Simulation summary

Compound & Symmetry & System & Functional & Remark & Result & experiment \\
\hline
zb-GaN:Sr,Ti with Sr on 12.5% and Ti on 12.5% of cation sites & - & fully relaxed, single Ga$_{36}$Sr$_{6}$Ti$_{6}$N$_{48}$ SQS & DFT-r2SCAN & not checked against measurements & a-axis lattice parameter 4.638 Å & - \\
Ta$_{6}$Ga$_{5}$ & #194 & - & DFT-r2SCAN & - & a-axis length 8.882 Å; lattice parameter c 5.444 Å & - \\
LiRuIn$_{2}$ & #225 & - & DFT-PBEsol & - & a-axis length 6.4265 Å & a = 6.439 Å (diffraction) \\
180° domain boundary on (11$\bar{2}$0) in wurtzite Al$_{0.917}$Mg$_{0.042}$Ti$_{0.042}$N & - & armchair-type inversion domain boundary, one disorder realization with 240 sites & r2SCAN+rVV10 & - & unit-cell edge a of a single domain 3.123 Å; c$_{single}$-domain 4.984 Å & - \\
polar orthorhombic (Pca21) Hf0.5Zr0.5O2 with Ga on 6.25% of the cation sites and Ta on 6.25% of the cation sites & - & stress-free, one quasi-random Hf14Zr14Ga2Ta2O64 cell & r2SCAN+rVV10 & not checked against measurements & a-axis lattice parameter 5.253 Å; cell parameter b 5.010 Å; lattice constant c 5.045 Å & - \\
ScCuGe & P-62m & - & DFT-r2SCAN & - & a-axis length 6.498 Å; lattice parameter c 3.961 Å & a = 6.518 Å (Guinier powder X-ray diffraction) \\
SrTiO$_{3}$ (perovskite, 4 f.u.) with Nd-for-Sr substitution (×2) and Sr vacancy (×1) & - & most stable configuration found, fully relaxed, monoclinic Cm, pseudocubic a ≤ b ≤ c & DFT-PBEsol & not checked against measurements & cell length a 3.813 Å; unit-cell edge length b 3.863 Å; lattice parameter c 3.866 Å; V per formula unit 56.94 Å³; ⟨B–X–B⟩ angle (B = octahedral cation, X = bridging anion) 161.6 °; maximum deviation from 90° of the angles between lattice vectors 0.1 ° & - \\
vacancy-compensated Pb-doped Pca2₁ HfO$_{2}$, Pb on 9.38% of cation sites and vacancies on 4.69% of O sites & - & fully relaxed, single Hf$_{29}$Pb$_{3}$O$_{61}$ SQS & DFT-HSE06 & not checked against measurements & a-axis lattice parameter 5.306 Å; cell parameter b 5.036 Å; lattice constant c 5.130 Å & - \\
polar orthorhombic (Pca21) ZrO2 with In on 3.12% of the cation sites and Nb on 3.12% of the cation sites & - & stress-free, one quasi-random Zr30InNbO64 cell & DFT-PBEsol & not checked against measurements & a-axis lattice parameter 5.258 Å; cell parameter b 5.048 Å; lattice constant c 5.071 Å & - \\
polar orthorhombic (Pca21) ZrO2 with Sr on 6.25% of the cation sites and compensating vacancies on 3.12% of the O sites & - & stress-free, one quasi-random Zr30Sr2O62 cell & DFT-HSE06 & not checked against measurements & a-axis lattice parameter 5.292 Å; cell parameter b 5.066 Å; lattice constant c 5.134 Å & - \\
D022 HfGa3 & I4/mmm & - & DFT-r2SCAN & - & a-axis length 3.858 Å; lattice parameter c 9.023 Å & a = 3.881, c = 9.033 Å (D022) \\
polar Pca2₁ ZrO$_{2}$ with cation-site fractions of 6.25% La and 6.25% Ta & - & fully relaxed, single Zr$_{28}$La$_{2}$Ta$_{2}$O$_{64}$ SQS & DFT-PBEsol & not checked against measurements & a-axis lattice parameter 5.276 Å; cell parameter b 5.086 Å; lattice constant c 5.103 Å & - \\
zinc blende Al0.75Sc0.25N with Zn on 8.33% of the cation sites and Si on 8.33% of the cation sites & - & stress-free, one quasi-random Al28Sc12Si4Zn4N48 cell & DFT (LDA) & not checked against measurements & a-axis lattice parameter 4.454 Å & - \\
ZB GaN containing 16.7% gadolinium (cation basis) & - & fully relaxed, single Ga$_{40}$Gd$_{8}$N$_{48}$ SQS & DFT-PBEsol & not checked against measurements & a-axis lattice parameter 4.627 Å & - \\
Ga/Sb co-substituted rutile TiO$_{2}$ (4 Ga and 4 Sb per 8 f.u., each replacing one Ti) & - & most favorable arrangement found, cell and ions relaxed, space group P$\bar{4}$21m, axes referred to ideal rutile, a ≤ b & r2SCAN+rVV10 & not checked against measurements & cell length a 4.597 Å; unit-cell edge length b 4.597 Å; lattice parameter c 3.050 Å; V per formula unit 32.23 Å³ & - \\
perovskite SrHfO3 with 2 Y for Hf and 1 O vacancy in 8 formula units & - & lowest arrangement found, stress-free, space group Pm, pseudocubic axes a ≤ b ≤ c & DFT-PBEsol & not checked against measurements & cell length a 4.083 Å; unit-cell edge length b 4.115 Å; lattice parameter c 4.123 Å; V per formula unit 69.29 Å³; ⟨B–X–B⟩ angle (B = octahedral cation, X = bridging anion) 154.4 °; maximum deviation from 90° of the angles between lattice vectors 0.6 ° & - \\
Pca21-phase Hf$_{0.5}$Zr$_{0.5}$O$_{2}$ with magnesium on 3.12% of its cation sites, 1.56% of its O sites vacant to compensate and a further 3.12% vacant without compensation & - & fully relaxed, single Zr$_{16}$Hf$_{15}$MgO$_{61}$ SQS & DFT-PBEsol & not checked against measurements & a-axis lattice parameter 5.213 Å; cell parameter b 5.031 Å; lattice constant c 5.057 Å & - \\
zb-AlN:Be,Hf with Be on 4.17% and Hf on 4.17% of cation sites & - & fully relaxed, single Al$_{44}$Be$_{2}$Hf$_{2}$N$_{48}$ SQS & r2SCAN+rVV10 & not checked against measurements & a-axis lattice parameter 4.377 Å & - \\
Hf$_{4}$NiP & #124 & - & DFT-r2SCAN & - & a-axis length 6.378 Å; lattice parameter c 5.252 Å & - \\
vacancy-compensated La-doped Pca2₁ ZrO$_{2}$, La on 6.25% of cation sites and vacancies on 1.56% of O sites & - & (001) thin film under 0% biaxial strain, one quasirandom Zr$_{30}$La$_{2}$O$_{63}$ supercell & r2SCAN+rVV10 & not checked against measurements & a-axis lattice parameter 5.300 Å; cell parameter b 5.087 Å; lattice constant c 5.129 Å & - \\
a random zinc-blende ZnSe0.75Te0.25 alloy & - & - & DFT-r2SCAN & - & a-axis lattice constant 5.779 Å; mean first-neighbor Se-Zn distance 2.469 Å; mean first-neighbor Te-Zn distance 2.610 Å & - \\
Li$_{2}$PtGa & #216 & - & DFT-r2SCAN & - & a-axis length 6.013 Å & a = 6.069 Å (diffraction) \\
Li/B co-substituted wurtzite ZnO with cation-site fractions of 16.7% Li and 16.7% B & - & fully relaxed, single Zn$_{32}$Li$_{8}$B$_{8}$O$_{48}$ SQS & DFT-PBEsol & not checked against measurements & a-axis lattice parameter 3.137 Å; lattice constant c 5.030 Å & - \\
AlN:La (8.33 cat%), layered hexagonal structure with the layers fixed flat & - & epitaxially strained to the (0001) plane of the wurtzite phase at +3% biaxial strain, single Al$_{44}$La$_{4}$N$_{48}$ SQS & DFT-PBEsol & not checked against measurements & a-axis lattice parameter 3.282 Å; lattice constant c 4.466 Å & - \\